[PET-OMat, Reuss's bound at 300 K, on a structure that the potential relaxed and DFT didn't] VInO4 in #63: bulk modulus B = 70 GPa; vs observed: bulk modulus = 69 GPa (powder, synchrotron X-ray diffraction in a diamond-anvil cell)
[PBE0] antifluorite Be2B: bulk modulus B = 152 GPa; vs observed: bulk modulus = 126 GPa (ceramic, ultrasonic velocity)
[HSE06] rock-salt KBr in #225: bulk modulus B = 14 GPa; vs observed: bulk modulus = 14.8 GPa (rocksalt, 293 K)
[revPBE] Fe2Ca2O5 in #62: bulk modulus B = 112 GPa
[r2SCAN] Re2P in #62: bulk modulus B = 316 GPa; vs observed: bulk modulus = 304 GPa (powder)
[B3LYP] Ba4Ru3O10 in Cmce: bulk modulus B = 99 GPa; vs observed: bulk modulus = 113.3 GPa (X-ray diffraction to 5.4 GPa)
[vdW-DF-cx, under hydrostatic pressure] scheelite-type MoBaO4: bulk modulus B = 62 GPa; vs observed: bulk modulus = 56 GPa (scheelite, high-pressure synchrotron powder X-ray diffraction)
[revPBE+D3] auricupride (AuCu3): bulk modulus B = 178 GPa; vs observed: bulk modulus = 152 GPa
[HSE06+D3, Reuss's bound, as under hydrostatic pressure] NbSe3 in #11: bulk modulus B = 57 GPa
[PET-OMAD, Reuss's bound at 300 K, on a structure that the potential relaxed and DFT didn't] C15 ZrMo2 in Fd-3m: bulk modulus B = 177 GPa; vs observed: bulk modulus = 200.4 GPa (longitudinal and transverse sound velocities)
[PET-MAD, Reuss's bound at 300 K, on a structure that the potential relaxed and DFT didn't] α-BiB3O6: bulk modulus B = 35 GPa; vs observed: bulk modulus = 38 GPa (high-pressure powder XRD)
[BLYP] Fe5Y3O12 garnet: bulk modulus B = 137 GPa; vs observed: bulk modulus = 163.1 GPa (garnet, single crystal, 298 K, from single-crystal stiffnesses)
[HSE06, Reuss's bound, as under hydrostatic pressure] buetschliite (K2CaC2O6): bulk modulus B = 41 GPa; vs observed: bulk modulus = 48.8 GPa (single crystal, 298 K, single-crystal synchrotron XRD in helium to 6 GPa)
[HSEsol, Reuss's bound, as under hydrostatic pressure] CsH2PO4 in #11: bulk modulus B = 22 GPa
[r²SCAN+D4, Reuss's bound, as under hydrostatic pressure] rhombohedral Bi2Te3: bulk modulus B = 24 GPa; vs observed: bulk modulus = 28.1 GPa (powder, equation-of-state fit below 3.2 GPa)
[revPBE+D3] Nb2CAs MAX phase: bulk modulus B = 229 GPa; vs observed: bulk modulus = 224 GPa (295 K, synchrotron X-ray diffraction in a diamond anvil cell to 41 GPa)